DFT results

rhombohedral B2NP (R3m, rhombohedral), ε_biax = -0.75% in the (0001) plane by HISS → computed band gap 1.21 eV
monoclinic AlInGaBAs4 (Pm, monoclinic) by r2SCAN+D3(BJ)-ATM → computed band gap 0.58 eV
tetragonal LaBiO2Se (I4mm, tetragonal) by DFT (r2SCAN) → computed band gap 1.81 eV
tetragonal lithium zinc tin sulfide (Li2ZnSnS4) (I-42m, tetragonal) by r2SCAN+D3(BJ) → computed band gap 2.29 eV [measured: Li2ZnSnS4 (Pc): band gap = 2.87 eV (powder, diffuse reflectance)]